Simulation summary

With HSE06, we obtain for Cd2 Hg2 Te5 Zn1 (space group I-4m2) a calculated energy band gap of 0.87 eV.

Calculations on Ge2 Mn2 Th1 (space group I4/mmm) with r2SCAN, from the optical spectrum yield a free-carrier plasma energy of 2.36 eV.

Calculations on calciotantite (CaTa₄O₁₁) with r2SCANh yield a calculated smallest direct band-gap energy Eg,dir of 5.02 eV, a D_calc of 7.63 g/cm³ and a formation energy ΔEcp relative to the most competing phases of -16 meV/atom. Experiment gives CaTa4O11 (P6322) a band gap of 4.5 eV (optical transmission) and a density of 7.6 g/cm³ (X-ray density).

Calculations on InAl7Sb8 (space group F-43m) (temperature: 300) with PBEsol yield a largest eigenvalue of the κl tensor at 300 K (Peierls–Boltzmann equation, DFT-PBEsol) of 20.49 W m-1 K-1, an average lattice thermal conductivity of the isotopically pure crystal at 300 K (BTE, PBEsol) of 20.73 W m-1 K-1, a relative contribution of four-phonon processes to the scattering of heat-carrying modes at 300 K, from the Boltzmann transport equation with the PBEsol functional of 17.2 %, a thermal-conductivity-weighted median phonon mean free path Λ50 at 300 K (Boltzmann transport, PBEsol) of 413.0 nm, an a-axis lattice thermal conductivity at 300 K (BTE, PBEsol) of 20.49 W m-1 K-1 and a BTE-calculated LTC parallel to the b axis at 300 K using the PBEsol functional of 20.49 W m-1 K-1.

Calculations on Si7 Sn1 Zr8 (space group P-1) with r²SCAN yield a cell volume per atom of 18.3 A^3/atom.

With anisotropic Eliashberg theory in r2SCAN, we obtain for Ag1 Ca2 Ga3 (space group Cm) an anisotropic Migdal–Eliashberg critical temperature Tc (r²SCAN, SOC-corrected where applicable) of 0.4 K.

Calculations on the Co3 Ga1 Nb2(10-12) surface (space group P6₃/mmc) with r²SCAN yield a workfunction of 3.95 eV.

Calculations on Mg3Ga2Se6 (space group R3) with MPB, on r2SCAN+rVV10 with the gap of HSE06 yield a shortest wavelength with anomalous dispersion in a waveguide of 812 nm.

With r²SCAN, we obtain for Cs5 Te3 (space group I4/m) a shear modulus of 6 GPa and an E-modulus of 16 GPa.

With r2SCAN+rVV10, we obtain for Cu2 Ge1 Mg1 Te4 (space group I-42m) a cell volume per atom of 28.1 A^3/atom.

Calculations on the Al4 In4 Mn4 Y1(100) surface (space group I4/mmm) with r²SCAN yield an E_surf of 0.99 J/m^2.

With r²SCAN, we obtain for Cd2 Mn3 O8 (space group C2/m) a D_calc of 5.90 g/cm³, a formation energy ΔEcp relative to the most competing phases of -39 meV/atom and a cohesive energy of 4.51 eV per atom.

Calculations on Sr2TeBr2 (space group P-3m1) with r2SCAN+rVV10 yield a Debye-averaged speed of sound of 1.78 km/s, a maximum sound velocity over all directions of 3.69 km/s, a minimum sound velocity over all directions of 0.99 km/s, a polycrystalline acoustic impedance of 14.0 MRayl and a Cahill minimum thermal conductivity κ_min at 300 K of 0.33 W m-1 K-1.

With r²SCAN, we obtain for the Ac1 Ag1 Se2(110) surface (space group P2₁/c) an E_surf of 0.57 J/m^2.

With Boltzmann equation in r2SCAN+rVV10, we obtain for Al1 Cs3 O3 (space group P2₁/c) a fraction of the phonon thermal conductivity carried by interband tunneling at 300 K (r2SCAN BTE) of 35.46 %, a ratio of maximum to minimum directional lattice thermal conductivity at 300 K from the Boltzmann transport equation with the r2SCAN functional of 1.37, a smallest principal value of the lattice thermal conductivity tensor at 300 K from the Boltzmann transport equation with r²SCAN of 0.51 W m-1 K-1, a mean relative spectral width of the phonon modes at 300 K from Boltzmann transport theory at the r²SCAN level of 4.88 % and an average lattice thermal conductivity at 300 K (r2SCAN+rVV10) of 0.60 W m-1 K-1.

Calculations on Co1 O6 Pt3 (space group Cmmm) with r2SCAN+U yield a cell volume per atom of 11.2 A^3/atom.